First-principles data

With revTPSS, we obtain for neutral C_{Mo} in MoSiC2 (R3m, No. 160) (supercell size: 28 atoms) (remark: doubtful: the average over energy may be far from the value at the Fermi level itself, and can even change the other way) a density of states within about 0.4 eV of the Fermi energy of 0.417 states/eV per atom.

Calculations on Cd2Zn3S3Se2 (Imm2, No. 44) with PBEsol yield a computed Eg^dir of 1.061 eV.

With PET-OMAD-S+D3(BJ) (machine-learned potential), we obtain for Ge3C5 (Cm, No. 8) (remark: doubtful: the cell and its end members may not have kept one structure) a mixing energy relative to Ge and C in the P63/mmc structure of 645.8 meV/atom.

With PBEsol, we obtain for neutral V_{As} (site 6 of 8) in indium gallium aluminum arsenide (InGa3Al4As8) (Pm, No. 6) (64-atom cell, chemical potentials of the pure elements) (remark: doubtful) a formation energy E_f of 3.83 eV.

Calculations on a slab model of the (001) surface of lanthanum nickel silicide (La2Ni3Si2) (≈12-Å-thick layer with the outermost Ni substituted by Pt, indices in the ordered crystal's lattice basis) with PBEsol yield a work function of 4.29 eV.

With HSE12s, we obtain for the Mn-Fe-Pd-Ni compound Mn2Fe2PdNi (Amm2, No. 38) a computed bandgap of 0.00 eV.

With PBEsol0, we obtain for Zr2TiSnS8 (P2/m) a computed largest energy gap near the Fermi level of 1.148 eV and a computed HOMO-LUMO gap of 1.148 eV.

With PBEsol, we obtain for the Ti-V-W-Mn compound TiVWMn (F-43m, No. 216) a formation energy per atom of -0.13 eV/atom.

Calculations on Ir_{Sn} in Cu-Sn compound Cu3Sn (P63/mmc, No. 194) (sublattice concentration 1/6) with PET-OMAD-S (machine-learned potential) yield an energy of substitution of 0.80 eV.

With r2SCAN, we obtain for Rh_{W} in strontium tungsten oxide (SrWO4) (C2/c, No. 15) (sublattice concentration 1/4) a cell spin magnetic moment of 1 μB and a highest spin moment of any atom of 0.382 μB.

With PBEsol, we obtain for Zn_{Ag} in sodium silver chloride (Na2AgCl3) (C2/m, No. 12) (sublattice concentration 1/5) (remark: doubtful: it relaxed to a cell whose proportions differ from the given one's by over 8%) a cell spin magnetic moment of 0.925 μB and a highest spin moment of any atom of 0.337 μB.

With BEEF-vdW, we obtain for magnesium cobalt oxide (MgCo2O3) (Immm, No. 71) (remark: not the ground state) a density of states within about 0.4 eV of the Fermi energy of 0.910 states/eV per atom and a highest spin moment of any atom of 2.577 μB.

With MACE-MPA-0+D3(BJ) (machine-learned potential), we obtain for InGa3TeSe3 (Cm, No. 8) a lowest optical phonon frequency at Γ (imaginary shown as negative) of 45.85 cm⁻¹.

With PBEsol, we obtain for chalcopyrite CuAlS2 (I-42d, No. 122) a volume of 18.0 Å3/atom. As measured, it has a volume of 18.38 Å³/atom (diffraction).

Calculations on a 2D sheet of manganese platinum selenide (MnPt2Se6) (C2/m, No. 12) (N = 2 layers) with LDA yield a highest spin moment of any atom of 2.895 μB.

With r²SCAN+D3(BJ), we obtain for Cd_{Mg} in Mg-Sc-Cu compound MgScCu2 (Fm-3m, No. 225) (sublattice concentration 1/8) a density of states within about 0.4 eV of the Fermi energy of 0.577 states/eV per atom.

Calculations on the La-Hf-Zr-Pt compound La2HfZrPt2 (Ibam, No. 72) with v2-sregTM yield a computed bandgap of 0.00 eV.

Calculations on Nb_{Si} (site 2 of 2) in SiSe2 (P21/c, No. 14) (sublattice concentration 1/8) with r²SCAN+D3(BJ) yield a cell spin magnetic moment of 1 μB and a highest spin moment of any atom of 0.748 μB.

Calculations on the (110) surface of TiRhAs (F-43m) (10.3 Å film) with LDA yield a computed bandgap of 0.00 eV.

Calculations on the (010) face of barium scandium gold selenide (BaScAuSe3) (P21/m, No. 11) (thickness t = 8.1 Å) with LDA yield a CBM depth below vacuum of 3.49 eV.

With TM, we obtain for P_{Te} in tetragonal InTe (I4/mcm, No. 140) (sublattice concentration 1/16) a computed HOMO-LUMO gap of 0.000 eV.

With HSE06, we obtain for neutral Cu_{Se} (next to 1 Cu and 3 Ti) in copper titanium indium selenide (CuTi4InSe8) (I-4m2, No. 119) (supercell size: 28 atoms) a cell spin magnetic moment of 7 μB and a highest spin moment of any atom of 0.929 μB.

Calculations on the (0001) face of molybdenum germanide (MoGe2) (P6222, No. 180) (thickness t = 9.0 Å) with r2SCAN yield a surface energy σ of 1.47 J/m2.

With r2SCAN, we obtain for potassium silver carbide (KAgC2) (P4/mmm, No. 123) a computed bandgap of 2.54 eV.

With HSE06, we obtain for Pt_{Ni} (site 1 of 3) in Zr-Ni-Au compound Zr8Ni3Au (C222, No. 21) (sublattice concentration 1/9) (remark: doubtful: it includes the strain energy of another functional's geometry) an energy of substitution of -1.79 eV.

Calculations on palladium selenide (Pd5Se) (P-1, No. 2) with r2SCAN yield a B0 of 157 GPa.

Calculations on the (110) face of Hf-Zn compound HfZn8 (I4/mmm, No. 139) (thickness t = 11.7 Å) with PBEsol yield a surface energy σ of 1.18 J/m2.

Calculations on N_{C} in Mn2ZrCSi (Cmcm, No. 63) (sublattice concentration 1/6) with r2SCAN yield a density of states within about 0.4 eV of the Fermi energy of 0.536 states/eV per atom, a spin polarisation near the Fermi level of 13.85 %, a cell spin magnetic moment of 22.9 μB and a highest spin moment of any atom of 2.369 μB.

With HSE06, we obtain for the (010) face of lanthanum platinum germanide (La3Pt4Ge2) (C2/m, No. 12) (thickness t = 4.3 Å) a density of states within about 0.2 eV of the Fermi energy of 0.469 states/eV per atom.

Calculations on neutral V_{Ge} in Hf3Co4Ge2Si2 (Immm, No. 71) (supercell size: 33 atoms) with HSE06 yield a density of states within about 0.4 eV of the Fermi energy of 0.387 states/eV per atom.

With HSE12, we obtain for the (010) surface of Cu2AsSe2S (Cmc21) (3.7 Å film) a work function of 6.02 eV.

With PBEsol, we obtain for CuGeNO (Pmc21, No. 26) a lowest optical phonon frequency at Γ (imaginary shown as negative) of 87.69 cm⁻¹.